Simulation summary

trigonal ScMo4N6 (P-31m) | DFT (r2SCAN) | formation energy from the elements: -0.90 eV atom⁻¹
rhombohedral KBa7Sb3Te3(02-21) surface (R3) | r2SCAN+rVV10 | surface energy per unit area: 0.58 J/m^2
rhombohedral FeMo(BO3)2 (R-3) | r2SCAN+U | density ρ: 4.68 g/cm^3 | energy above the convex hull of competing phases: -6 meV atom⁻¹
monoclinic VRhIr2Pt2 (C2/m) | DFT (r2SCAN) | net magnetic moment μ: 0.00 μB/atom
MgAl2O4 (Imma) | hybrid DFT (HSE06) | calculated smallest direct band-gap energy E_g,dir: 6.68 eV
Li4Ca3Si2N6 (C2/c) | hybrid DFT (HSE06) | calculated band gap: 3.98 eV
trigonal GeSi3O (P3) | DFT (r2SCAN) | net magnetic moment μ: 0.00 μB/atom
GdIn13Se21 (R3) | r2SCAN+rVV10 | density ρ: 5.64 g/cm^3 | energy above the convex hull of competing phases: 15 meV atom⁻¹ | atomisation energy per atom: 3.49 eV atom⁻¹
orthorhombic calcium metavanadate (Pbcn) | hybrid DFT (HSE06) | calculated smallest direct band-gap energy E_g,dir: 3.88 eV
AuAlTe2 (I-42d) | r2SCAN+rVV10 | volume: 29.6 A^3/atom
tetragonal Cu2PtGa(1 1 0) surface (P4/mmm) | r2SCAN+rVV10 | surface energy per unit area: 1.81 J/m^2
triclinic Cs5Ge3(1 0 1) surface (P1) | DFT (r2SCAN) (remark: perhaps lowered by a distortion) | surface energy per unit area: 0.10 J/m^2
titania-B | r2SCAN+rVV10 | net magnetic moment μ: 0.00 μB/atom
Ni4GaGe3 (Pm) | DFT (PBEsol) | modulus of elasticity in shear: 62 GPa | modulus of elasticity: 164 GPa
orthorhombic Rb2Cd2BrCl5(2 1 1) surface (Pmc21) | r2SCAN+rVV10 | surface energy per unit area: 0.39 J/m^2
Ca2Sc2O5 (P-3m1) | hybrid DFT (HSE06) | calculated smallest direct band-gap energy E_g,dir: 5.32 eV
monoclinic Sc3GeN3 (P21/m) | DFT (r2SCAN) | volume: 13.2 A^3/atom
monoclinic KW7Si6N18 (C2/m) | DFT (r2SCAN) | formation energy from the elements: -0.91 eV atom⁻¹
rhombohedral Ac3MgIr (R3m) | DFT (PBEsol) | volume: 32.3 A^3/atom
orthorhombic CrV2O5 (Cmcm) | DFT (r2SCAN) | largest site-resolved magnetic moment: 2.33 μB | volume magnetization μ_0M: 0.80 T | abs(P(E_F)): 100 % | min(E_non-FM) − E_FM: 9 meV per magnetic atom
CaLaAlGeN4 (P21) | PBEsol ΔSCF, scaled to measurement | est. first 4f-to-5d transition energy of Ce(III) in absorption: 2.38 eV
tetragonal KBaScMoO6(1 1 1) surface (P4/nmm) | DFT (r2SCAN) | surface energy per unit area: 1.03 J/m^2
hexagonal Sr10O(AsO4)6 (P-6) | hybrid DFT (HSE06) | volume: 16.1 A^3/atom
hexagonal Fe6Co3Sn7Ge2 (P6/mmm) | DFT (PBEsol) | calculated band gap: 0.00 eV